DFT results

Formula; Symmetry; System; Method; Remark; top zone-centre optical mode [cm^-1]; measured
Mg2Cd2ZnSe5 (magnesium cadmium zinc selenide); I-4m2; -; DFT (PBEsol); without LO-TO splitting; 322; -
AuGaSeTe; Cc; -; DFT (PBEsol); without LO-TO splitting; 225; -
Cs3AgBr2 (cesium silver bromide); I4/mmm; -; DFT (PBEsol); without LO-TO splitting; 72; -
Ba3STe2; I4/mmm; -; PET-OMat-S (machine-learned potential); without LO-TO splitting; 176; -
Mg-La-Cu compound Mg2LaCu2; I4/mmm; -; PET-OMat-S (machine-learned potential); without LO-TO splitting; 288; -
F2OSe2Sr2Zn2; I4/mmm; using the Ba2Zn2OSe2F2 cell parameters; DFT (PBEsol); without LO-TO splitting; 333; -
Mg-Y-Sc-Co compound MgYScCo2; I-4m2; -; DFT (r2SCAN); without LO-TO splitting; 340; -
In7Sn2; P-31m; -; DFT (PBEsol); without LO-TO splitting; 106; -
Pt-Ag-Cu compound PtAg2Cu; Cmmm; -; hybrid DFT (HSE06); without LO-TO splitting; 214; -
Ga2S3TeTl2; P3m1; at 2 gigapascals; rVV10; without LO-TO splitting; 265; -
BeHg3S4 (beryllium mercury sulfide); I-42m; (001) plane strained biaxially by +0.5%; DFT (r2SCAN); without LO-TO splitting; 486; -
Sc-Pt-Pd-In compound ScPtPdIn; F-43m; (111) plane strained biaxially by -3.6%; DFT (PBEsol); without LO-TO splitting; 248; -
3R-silver indium oxide; -; uniaxial [1-100] strain of -1.2%; DFT-LDA; without LO-TO splitting; 629; unstrained AgInO2 (3-layer polytype, R-3m): highest zone-centre phonon = 614 cm⁻¹ (powder, Raman)
W-Ru-Co compound WRuCo2; P4/mmm; -; BEEF-vdW; without LO-TO splitting; 247; -
CGe4Sn3; P3m1; at 1.5 gigapascals; SevenNet-0 (machine-learned potential); "doubtful: it relaxed to a cell whose proportions differ from the given one's by over 8%; without LO-TO splitting"; 505; -
Ir5ZnAl4; P4/mmm; -; PET-MAD-S 1.6 (machine-learned potential); without LO-TO splitting; 438; -
Sr2Ga2Al2TeS7; Cm; -2.4% uniaxial strain along [100]; DFT (PBEsol); without LO-TO splitting; 460; -
ScInN2 (scandium indium nitride); Pmmn; -; DFT (PBEsol); without LO-TO splitting; 568; -
KRbTe (potassium rubidium telluride); F-43m; -; DFT (PBEsol); without LO-TO splitting; 96; -
Cd2MgSe2Te; Immm; using the Pb2MgSe2Te cell parameters; DFT (r2SCAN); without LO-TO splitting; 121; -
Al2Se2Te; Immm; -; hybrid DFT (HSE06); without LO-TO splitting; 338; -
Ca-Hf-Pt-Sn compound CaHfPt2Sn; I-4m2; using the CaTiPt2Sn cell parameters; DFT (PBEsol); without LO-TO splitting; 212; -
3R-niobium(IV) sulfide; R3m; +0.75% shear, axes [11-20] and [1-100]; GFN1-xTB (tight binding); without LO-TO splitting; 344; unstrained NbS2 (3-layer polytype, R3m): highest zone-centre phonon = 450 cm⁻¹ (Raman spectroscopy)
Rb2AuBr (rubidium gold bromide); Fm-3m; -; DFT (PBEsol); without LO-TO splitting; 75; -
CdMg4O5 (cadmium magnesium oxide); I-4m2; -; DFT (r2SCAN); without LO-TO splitting; 659; -
AsCo2S2Sb; P21; under uniaxial strain of +3% in the [001] direction, other dimensions fixed; DFT (r2SCAN); without LO-TO splitting; 382; -
Mg-Pt compound MgPt; P4/mmm; -; DFT (r2SCAN); without LO-TO splitting; 270; -
AsB5N4; I-4; -; PET-MAD-S 1.6+D3(BJ) (machine-learned potential); without LO-TO splitting; 1055; -
As4BiGa3In2; I-4m2; -; DFT (r2SCAN); without LO-TO splitting; 253; -
PbSSeSn; Cm; -; hybrid DFT (HSE06); without LO-TO splitting; 261; -
V7Cr; I4/mmm; -; hybrid DFT (HSE06); without LO-TO splitting; 285; -
GeN2OSi; P1; (001) plane strained biaxially by -0.75%; PET-OMat-S (machine-learned potential); without LO-TO splitting; 921; -